Mo replacing Zr (Mo_Zr) in ordered Zr₀.₂₅Ti₀.₇₅N [Pm-3m] (1-in-4 replacement) was studied in GGA-PBEsol, where its substitution energy E_sub equals 2.48 eV. cubic perovskite calcium titanate was studied in GGA-PBE, where its atomic volume equals 11.7 Å^3/atom. When CaTiO3 (Pnma) is measured, the volume is 11.18 Å³/atom (diffraction). Within PBE+D3(BJ), a sheet of TaNbMo2O11 [R3m] (1 layer) is found to have an enthalpy of formation of -2.30 eV/atom. ordered AlP₀.₇₅As₀.₂₅ [Amm2] was studied in MACE-MPA-0 (machine-learned potential), where its bulk modulus B0 equals 95 GPa. Within GGA-PBE, the (0001) surface plane of hexagonal Ti₃Sn (9.4 Å thick film) is found to have a DOS within ~0.2 eV of EF of 1.482 states/eV per atom. An isolated sheet of 1T-Nb₂CS₂ (1L) was studied in PBE+D3(BJ), where its mean NN distance equals 2.327 angstrom, its thickness between the outermost atoms equals 5.668 angstrom and its lattice parameter a equals 3.242 angstrom. An isolated sheet of PtTe [R-3m] (4L) was studied in rev-vdW-DF2, where its work function equals 4.76 eV. A neutral O vacancy (site 1 of 4) in Sn2GeSiO8 [Cmm2] (24-atom cell) was studied in GGA-PBEsol (remark: doubtful: the result may have an error that comes from the set-up or the analysis), where its average outward displacement of the defect's nearest neighbors equals 0.222 angstrom. The (110) surface plane of orthorhombic tridymite (silica) [C222₁] (4.4 Å thick film) was studied in LDA, where its E_vac − E_CBM equals 2.44 eV. In experiments on SiO2 (amorphous), the electron affinity is 0.9 eV (298 K). The (11-20) surface of Pb2SSe [R-3m] (8.6 Å film) was studied in LDA, where its E_vac − E_CBM equals 3.64 eV. Within GFN1-xTB (tight binding), P replacing S (P_S) (next to 3 W) in WNbS₂Se₂ [P3m1] (1-in-8 replacement) is found to have a DOS within ~0.4 eV of EF of 0.612 states/eV per atom. MnSO4 [Cmcm] was studied in r²SCAN, where its largest local magnetic moment (spin contribution) equals 4.599 μ_B. Experimentally, MnSO4 (Cmcm) has an ordered moment of 4.8 μB (orthorhombic, for Mn, 4.2 K). Within r²SCAN, Co replacing Ni (Co_Ni) in NiAl (nickel monoaluminide) [R-3m] (1-in-16 replacement) is found to have a DOS within ~0.4 eV of EF of 0.511 states/eV per atom. The (110) surface plane of NaC (sodium carbide) [I4₁/acd] (4.7 Å thick film) was studied in GGA-PBE (remark: doubtful: it includes the strain energy of another functional's geometry), where its surface energy equals 0.38 J m-2. The (11-20) surface plane of ordered SnSe₀.₅Te₀.₅ [R-3m] (8.6 Å thick film) was studied in HSE, where its ionization energy equals 4.73 eV. Within rVV10, MgSnGe₄O₆ [Pmm2] is found to have a calculated band gap of 0.89 eV. Within GGA-PBEsol, a neutral Ge vacancy in SiGeO4 [Cmmm] (under -2.25% of biaxial strain in the (001) plane ({001} on the underlying tetragonal axes), 24-atom cell, from the pure elements) is found to have an E_form of 11.02 eV. A neutral In interstitial (Inᵢ) in InAs (indium arsenide) [P3m1] (As-rich limit, 36-atom supercell) was studied in PET-OMat-S (machine-learned potential), where its E_form equals 1.88 eV. Within r²SCAN, the (001) surface plane of rocksalt hafnium carbide (9.3 Å thick film) is found to have a DOS within ~0.2 eV of EF of 0.125 states/eV per atom. Within GGA-PBE, the (010) surface plane of Al₃P₂As [Imm2] (11.8 Å thick film) is found to have a surface energy of 0.89 J m-2. Within LDA, Pb replacing Ti (Pb_Ti) in TiSnF₈ [Cmmm] (1-in-4 replacement) is found to have a calculated widest gap in the density of states around EF of 2.510 eV and a calculated energy separation between the highest filled and lowest empty states of 2.510 eV. Within PBE+rVV10L, an isolated sheet of W₂MoTeS₂Se₃ (remark: doubtful) is found to have an ionization energy of 5.40 eV. Within r2SCAN+rVV10, Ge replacing Bi (Ge_Bi) (site 1 of 2) in ScBi₂AlO₆ [R3] (1-in-6 replacement) is found to have a net magnetic moment of the simulation cell (spin only) of 1 μ_B and a largest local magnetic moment (spin contribution) of 0.176 μ_B. An isolated sheet of germanane (germanium monohydride) [P-3m1] (3L) was studied in r2SCAN+rVV10, where its ionization energy equals 5.01 eV.